DFT results

Within DFT (r2SCAN), rhombohedral NbMn$_2$C$_2$ (R$\bar{3}$m, no. 166) is found to have a maximum local moment m$_{max}$ of 2.39 μB, a saturation magnetization of 1.03 T and a Fermi-level spin polarization magnitude of 11 %.
tetragonal ZrNbFe$_4$Sn$_2$ (P4/mmm, no. 123) was studied in rev-vdW-DF2, where its maximum local moment m$_{max}$ equals 0.95 μB, its saturation magnetization equals 0.00 T, its Fermi-level spin polarization magnitude equals 0.00 % and its FM stabilisation energy against the most favourable competing order equals -28 meV per magnetic atom.
In the lab, Li2NiMn3O8 (P4332) shows an ordered moment of 2.8 μB (for Mn, at 5 K, by neutron diffraction, on a powder) and a saturation moment per atom of 0.4571 μB (cation-ordered cubic spinel, powder, 2 K, VSM magnetization isotherm). ordered spinel Li$_2$NiMn$_3$O$_8$ was studied in r²SCAN+U, where its maximum local moment m$_{max}$ equals 2.63 μB, its saturation magnetization equals 0.60 T and its FM stabilisation energy against the most favourable competing order equals -22 meV per magnetic atom.
monoclinic La$_4$Fe$_6$O$_{15}$ (Cm, no. 8) was studied in DFT (r2SCAN), where its maximum local moment m$_{max}$ equals 3.63 μB, its saturation magnetization equals 0.00 T and its FM stabilisation energy against the most favourable competing order equals -207 meV per magnetic atom.